DFT results

## LiCo(PO4)F in P-1
r2SCAN results
atomic volume: 9.6 Å3/atom

## orthorhombic SbSI in No. 62
HSE06 with spin-orbit coupling results
computed E_gap: 2.09 eV
lab value: band gap = 1.89 eV (paraelectric orthorhombic Pnma, single crystal, 300 K, optical absorption spectroscopy)

## orthorhombic Y2NiPt in No. 38
r2SCAN results
net magnetic moment μ: 0.00 μ_B/atom

## rhombohedral Be2CrF7 in No. 166
r2SCAN+U results
maximum local magnetic moment: 2.40 Bohr magnetons
magnetization: 0.00 T
FM stabilisation energy against the most favourable competing order: -1 meV per magnetic atom

## tetragonal RaSrLuTaO6 in No. 82
r2SCAN results
computed E_g (direct): 4.18 eV

## CaZn2Al2 in I4/mmm
r2SCAN results
mass density: 3.93 g/cm³
cohesive energy: 2.78 eV per atom
density of states at the Fermi level: 0.34 per eV per atom

## chalcopyrite MgSiP2
r2SCAN results
ion-clamped dielectric constant (r²SCAN): 7.72
lab value: electronic permittivity = 7.622 (single crystal, along c, ellipsometry)

## MAX-phase Nb2GeC
r2SCAN results
atomic volume: 14.3 Å3/atom

## triclinic H8P2O9 in No. 1, spin-restricted
r2SCAN+rVV10 results
atomic volume: 10.2 Å3/atom

## trigonal MgAl3GeS5 in No. 164
r2SCAN results
mass density: 2.60 g/cm³
decomposition energy (negative if stable): 40 meV atom⁻¹
cohesive energy: 4.27 eV per atom

## D019 Ti3Ga in P63/mmc
PBE results
shear elastic modulus: 56 GPa
E: 144 GPa

## tetragonal ScHfIr8 in No. 83
r2SCAN results
net magnetic moment μ: 0.00 μ_B/atom